{"formula": "Sc3As2", "sg": "Pnma, No. 62", "observed": "volume = 20.49 Å³/atom (diffraction)", "xc": "r²SCAN", "cell volume per atom [Å³ per atom]": 20}
{"formula": "SrCaSiO4", "sg": "Pnma", "observed": "SrCaSiO4 (Pna21): volume = 13.21 Å³/atom (diffraction)", "xc": "r²SCAN", "cell volume per atom [Å³ per atom]": 15}
{"formula": "Zr3N2F6", "sg": "P-62m, No. 189", "xc": "HSE06", "cell volume per atom [Å³ per atom]": 14}
{"formula": "Lu2S3", "sg": "R-3c", "xc": "r²SCAN", "cell volume per atom [Å³ per atom]": 24}
{"formula": "BaLa11Sb4Te8", "sg": "P4/mmm, No. 123", "xc": "r2SCAN+rVV10", "cell volume per atom [Å³ per atom]": 35}
{"formula": "AgMgPS4", "sg": "Pc, No. 7", "xc": "r2SCAN+rVV10", "cell volume per atom [Å³ per atom]": 21}
{"formula": "Fe6GeSb3", "sg": "Cmcm, No. 63", "xc": "r²SCAN", "cell volume per atom [Å³ per atom]": 16}
{"formula": "LiMgZn12AlGeF32", "sg": "P1", "xc": "r2SCAN+rVV10", "cell volume per atom [Å³ per atom]": 11}
{"formula": "Ni12ZnSb3", "sg": "P4/mmm, No. 123", "xc": "r²SCAN", "cell volume per atom [Å³ per atom]": 12}
{"formula": "Mn11Ge8", "sg": "Pnma, No. 62", "xc": "r²SCAN", "cell volume per atom [Å³ per atom]": 14}
{"formula": "Sr2ScGaSiO3", "sg": "P4/nmm", "xc": "r2SCAN+rVV10", "cell volume per atom [Å³ per atom]": 17}
{"formula": "Hf9N10H2", "sg": "P-3m1, No. 164", "xc": "r²SCAN", "cell volume per atom [Å³ per atom]": 11}